At the rVV10 level, orthorhombic Bi₂Ga₄O₉ (Pbam) shows an a-axis length of 8.010 Å, a length of lattice vector b of 8.484 Å and a unit-cell parameter c of 6.022 Å. Experiment gives it a = 7.64, b = 8.114, c = 5.794 Å (293 K, diffraction, on the paper's own axes).

According to r2SCANh, monoclinic TlAsSe₂ (P2₁/c) has a calculated Eg of 1.75 eV.

At the PBE+U level, calcite-type manganese carbonate shows an elastic stiffness coefficient c33 of 109 GPa, an elastic stiffness coefficient c44 of 35.3 GPa and an elastic stiffness coefficient c66 of 53.7 GPa. In experiments on MnCO3 (R-3c), the C33 is 133 GPa (Brillouin scattering), the C44 is 44.5 GPa (Brillouin scattering) and the C66 is 66 GPa (Brillouin scattering).

At the revPBE level, CuSiO₃·H₂O dioptase shows an elastic stiffness coefficient c33 of 145 GPa, an elastic stiffness coefficient c44 of 37.0 GPa and an elastic stiffness coefficient c66 of 36.1 GPa.